Simulation summary

At the GGA-PBEsol level, Ni3S2 (R32) (+3.6% biaxial strain in the (11-20) plane) shows a calculated energy band gap of 0.0 eV. Experiment gives unstrained Ni3S2 (R32) a band gap of 0 eV (a metal, no gap).
At the GGA-PBEsol level, tetragonal ZnHgSiSe2S2 (P-4, tetragonal) (biaxially strained by +1.5% in the (110) plane) shows a calculated energy band gap of 1.0 eV.
According to HSE, trigonal Zn2AsBr (P3m1, trigonal) has a calculated energy band gap of 0.0 eV.
At the GW (G₀W₀@PBE) level, cubic lithium cadmium fluoride LiCdF3 (Pm-3m, cubic) shows a calculated energy band gap of 5.4 eV.
At the PBE0@PBE level, orthorhombic SSeI4 (Cmmm, orthorhombic) (0.5 GPa) shows a calculated energy band gap of 2.0 eV.
At the LDA level, trigonal elemental selenium (P3221, trigonal) shows a calculated energy band gap of 0.4 eV. In experiments on it, the band gap is 1.8 eV (hexagonal selenium, quoted experimental value).
At the LDA+U level, hexagonal cadmium zinc selenide CdZnSe2 (P63mc, hexagonal) (biaxially strained by +3% in the (0001) plane) shows a calculated energy band gap of 0.5 eV. As measured, unstrained CdZnSe2 (alloy, F-43m) has a band gap of 2.1 eV (experimental value quoted from Adachi's 2009 compilation).
According to GGA-PBEsol, a sheet of tungsten(IV) sulfide (in-plane strain: +4.8%, biaxial) has a calculated energy band gap of 0.9 eV.
At the PBE+D3 level, hexagonal silver lithium copper sulfide AgLi2CuS2 (P-6m2, hexagonal) (12 GPa) (remark: doubtful: so small a gap may close between the k-points) shows a calculated energy band gap of 0.1 eV.
According to B3LYP, orthorhombic scandium niobium silicide ScNbSi2 (Pmn21, orthorhombic) (biaxially strained by +2.4% in the (010) plane) has a calculated energy band gap of 0.0 eV.
According to GGA-PBEsol, HfSnO4 (Cmmm) (+1% uniaxial strain along [001], other dimensions held) has a calculated energy band gap of 2.0 eV.
According to HSE03, orthorhombic Al3Ga2N4As (Imm2, orthorhombic) has a calculated energy band gap of 0.0 eV.
According to GGA-PBE, SnSi3Ge4 (I212121) has a calculated energy band gap of 0.4 eV.
At the PBEsol+U level, anatase titanium(IV) oxide (I41/amd, tetragonal) (8 GPa) shows a calculated energy band gap of 2.5 eV. In experiments on TiO2 (anatase, I41/amd) at ambient pressure, the band gap is 3.2 eV.
According to GGA-PBEsol, monoclinic titanium palladium nickel silicide TiPdNi2Si4 (Pm, monoclinic) has a calculated energy band gap of 0.0 eV.
At the GW (G₀W₀@PBE) level, trigonal scandium indium gallium oxide ScInGa2O6 (P3m1, trigonal) (2 GPa) shows a calculated energy band gap of 3.5 eV.
At the GW (G₀W₀@PBE) level, trigonal Na-Li-Bi compound NaLi5Bi2 (P3m1, trigonal) shows a calculated energy band gap of 1.0 eV.
According to PBE+rVV10L, trigonal Ti-Ta-Nb-Co compound Ti2TaNbCo8 (P3m1, trigonal) has a calculated energy band gap of 0.0 eV.
According to r²SCAN, half-Heusler NiScSb (F-43m, cubic) has a calculated energy band gap of 0.3 eV. Experiment gives it a band gap of 0.38 eV (Arrhenius fit of resistivity).
According to HSE06@PBE, monoclinic aluminum orthophosphate (P21, monoclinic) (biaxially strained by +3% in the (010) plane) has a calculated energy band gap of 7.2 eV. When unstrained AlPO4 (phase not stated) is measured, the optical gap is 8.1 eV.
According to PBE0@PBE, TaNbO5 (I4mm) has a calculated energy band gap of 3.8 eV.
According to HSE03, beta-trigermanium tetranitride (P63/m, hexagonal) has a calculated energy band gap of 3.1 eV.
At the HSE06@PBE level, orthorhombic cadmium magnesium sulfide CdMg3S4 (Amm2, orthorhombic) shows a calculated energy band gap of 3.6 eV.
According to r²SCAN, TiYAl2O6 (P4/mmm) (on the lattice of LuYAl2O6) has a calculated energy band gap of 0.0 eV.
At the HSE06@PBE level, monoclinic Ca2SiN2Cl2 (C2/m, monoclinic) (2 GPa) shows a calculated energy band gap of 4.1 eV.
According to GGA-PBEsol, GeSiO4 (P21) (on the lattice of SnSiO4) has a calculated energy band gap of 4.1 eV.
At the GGA-PBE level, hexagonal sodium niobium selenide NaNbSe2 (P63/mmc, hexagonal) shows a calculated energy band gap of 0.5 eV.
According to GGA-PBEsol, tetragonal lead zirconate titanate 50/50 (P4mm, tetragonal) has a calculated energy band gap of 2.4 eV.
According to r²SCAN, orthorhombic Cu2GeSe3 (Imm2) (-0.5% biaxial strain in the (001) plane) has a calculated energy band gap of 0.0 eV. Experimentally, unstrained Cu2GeSe3 (Imm2) has a band gap of 0.78 eV (direct).
At the HSE03 level, rhombohedral sodium titanium tungsten oxide Na2TiWO6 (R3, rhombohedral) (-1.5% strain applied along the [11-20] axis) shows a calculated energy band gap of 3.1 eV.
At the r²SCAN level, tetragonal Ba-Sn compound Ba3Sn2 (P43212, tetragonal) (-0.5% strain applied along the [001] axis) (remark: doubtful: the k-points may have missed a band edge, or a crossing of bands) shows a calculated energy band gap of 0.7 eV.
According to HSE06@PBE, KO (P-62m) has a calculated energy band gap of 4.2 eV.